Computed values

Crystal, Space group, System, Functional, Remark, Result, lab value
Mg2PdAg, Cmmm, "Hg substituting for Ag, under +1.2% of biaxial strain in the (110) plane, 1 in 8", PW91, doubtful: it includes the strain energy of another functional's geometry, energy of substitution -0.4 eV, -
NaCl-type LaAs, -, "Zr on the La site, on 1 of 27 sublattice sites", r2SCAN, doubtful: it includes the strain energy of another functional's geometry, energy of substitution 1.4 eV, -
ordered W0.75Mo0.25S2, P-6m2, "neutral S-site vacancy (site 3 of 4), 48-atom host supercell", PBE+D3(BJ), -, mean outward NN displacement Δr around the defect -0.046 angstrom; largest displacement of a host atom 0.052 angstrom, -
ordered Sc0.5In0.5N, P3m1, "(11-20)-oriented surface, 8.9-Å-thick slab", B3LYP+D3(BJ)-ATM, -, ionisation energy 5.3 eV, -
TaWSi2C4, P3m1, "P substituting for C (next to 3 Si and 1 Ta), 1 in 16", r²SCAN+rVV10, -, electronic density of states near the Fermi level (within about 0.4 eV) 0.289 states/eV per atom, -
ordered Sc0.5Ga0.5N, P3m1, "(11-20)-oriented surface, 6.7-Å-thick slab", r2SCAN, -, surface formation energy 1.5 J/m², -
CuAu-ordered InAgSe2, -, -, MACE-MPA-0 (machine-learned potential), -, elastic stiffness constant C44 16.38 GPa; Poisson's ratio νH in the Hill approximation 0.376; vL (polycrystal) 3.224 km s⁻¹; transverse elastic wave velocity in the polycrystal 1.436 km s⁻¹; Debye temperature ΘD from the average sound velocity 156.8 K, "InAgSe2 (chalcopyrite, I-42d): Debye temperature 138 K (single crystal); InAgSe2 (tetragonal chalcopyrite, I-42d): longitudinal speed of sound 3.296 km/s (ceramic, ultrasonic resonance interference), transverse speed of sound 1.515 km/s (ceramic, ultrasonic resonance interference)"
Ni2Co2Zr3Si5, Pmm2, "Fe on the Co site (next to 6 Si and 2 Zr), on 1 of 4 sublattice sites", RPBE, "doubtful: the average over energy may be far from the value at the Fermi level itself, and can even change the other way", electronic density of states near the Fermi level (within about 0.4 eV) 0.396 states/eV per atom, -
ordered Al0.75Ga0.25Sb0.5As0.5, Cmm2, -, r2SCAN, -, conduction-band effective mass 0.14 m₀, -
GaAlP2, R3m, "Ni substituting for Al, 1 in 7", LDA, doubtful: it includes the strain energy of another functional's geometry, energy of substitution 2.5 eV, -
NbP, I41md, "neutral Nb vacancy, 36-atom cell, P-rich", PBE, doubtful, defect formation energy 2.4 eV, -
Na4B2O5, C2/c, -, PBE, doubtful, hole conductivity effective mass (directional harmonic mean) 7.477 m₀, -
Ga3P2As, Cmc21, "(110) surface, 3.8 Å film", PBE, -, calculated lowest direct band-gap energy E_dir 2.157 eV, -
NiSi, -, "(100) film, about 8 Å thick, with Al for the outermost Si", PBE, -, E_vac − EF 4.2 eV, -
BP, Fmm2, "sheet, 5-layer", LDA, -, cleaving energy 0.0 J/m², -
antifluorite PtK2Cl6, Fm-3m, -, PBEsol, -, a 9.712 angstrom; calculated density 3.524 g/cm³; average nearest-neighbour interatomic distance 2.564 angstrom; minimum nearest-neighbour distance 2.316 angstrom, "a = 9.743 Å (293 K, diffraction), density 3.474 g/cm³"
HfS2, P6_3/mmc, "sheet, 2-layer", rev-vdW-DF2, -, ionisation energy 6.8 eV, -
ordered Hg0.2Zn0.8Se0.6Te0.4, R3m, "(11-20)-oriented surface, 4.2-Å-thick slab", PBEsol, -, calculated lowest direct band-gap energy E_dir 2.115 eV, -
TiTa3, Fm-3m, -, PBE, -, electronic density of states near the Fermi level (within about 0.4 eV) 1.603 states/eV per atom; enthalpy of mixing ΔH_mix with respect to pure Im-3m tantalum and Im-3m titanium 22.45 meV atom⁻¹, -
ordered Ga0.5Al0.5P0.5Sb0.5, P3m1, "(11-20)-oriented surface, 8.2-Å-thick slab", PBEsol, -, ionisation energy 5.1 eV, -
KYS2, R-3m, "(11-20) surface, 10.1 Å film", r2SCAN, -, ionisation energy 4.6 eV, -
zinc blende CdSe, -, -, PET-MAD-S 1.6 (machine-learned potential), -, Poisson's ratio νH in the Hill approximation 0.357; vL (polycrystal) 3.525 km s⁻¹; transverse elastic wave velocity in the polycrystal 1.662 km s⁻¹; Debye temperature ΘD from the average sound velocity 181.5 K, "CdSe (P63mc): Poisson's ratio 0.37, longitudinal speed of sound 3.63 km/s, transverse speed of sound 1.622 km/s (polycrystal, 295 K, ultrasonic pulse-echo), Debye temperature 181 K"
InS, P-6m2, "sheet, 3 layers", rev-vdW-DF2, -, calculated lowest direct band-gap energy E_dir 1.047 eV, "bulk InS (β, orthorhombic): smallest direct gap 2.58 eV"
2H-WSSe, P6_3mc, "sheet, 2-layer", PBE+D3(BJ), -, cleaving energy 0.6 J/m², -
TiCrTa2O8, Imm2, -, PBEsol, -, cell volume per atom 11 Å^3/atom, -
H2CdO2, -, "P substituting for O in a sheet, 7.14% P", LDA, doubtful, E_vac − EF 3.4 eV, -
CaBa2B2O6, C2/m, "(100)-oriented surface, 12.6-Å-thick slab", PW91, -, electron affinity 1.1 eV, -
HfTaNbC3, Imm2, "(010) surface, 6.7 Å film", WC, doubtful: it includes the strain energy of another functional's geometry, surface formation energy 1.8 J/m², -
FeMnKAs2, Cmme, "(110)-oriented surface, 7.3-Å-thick slab", LDA, doubtful: it includes the strain energy of another functional's geometry, surface formation energy 1.3 J/m², -
As, Cmce, "sheet, 3-layer", rev-vdW-DF2, doubtful, E_vac − EF 4.5 eV, As (R-3m): work function 3.75 eV (photoelectric)
D022 Al3Ti, -, "(100)-oriented surface, 9.5-Å-thick slab", PET-OMat-S (machine-learned potential), -, surface formation energy 1.7 J/m², -
TaScO4, Cmmm, "neutral O-site vacancy (next to 1 Sc and 2 Ta), -1.6% equibiaxial strain parallel to (001) ({001} of the underlying tetragonal lattice), 24-atom simulation cell, pure elements as reservoirs", SevenNet-0 (machine-learned potential), -, defect formation energy 5.5 eV, -